DFT results

ordered Si0.5Ge0.5 in Pmma
functional: MACE-MPA-0 (machine-learned potential)
remark: without LO-TO splitting
highest zone-center phonon: 413 cm⁻¹
measured: Si0.5Ge0.5 (diamond-type random alloy, Fd-3m): highest zone-centre phonon = 490 cm⁻¹ (film, 300 K, Raman scattering)

B2NP in P-6m2, under an applied pressure of 3 GPa
functional: PBE+D3(BJ)
remark: without LO-TO splitting
highest zone-center phonon: 1366 cm⁻¹

Cs2SnI6 in Fm-3m, uniaxial ε_[111] = +2%, ε_⊥ = 0
functional: WC
remark: without LO-TO splitting
highest zone-center phonon: 163 cm⁻¹

La3ScO6 in R3
functional: MACE-MPA-0 (machine-learned potential)
remark: without LO-TO splitting
highest zone-center phonon: 522 cm⁻¹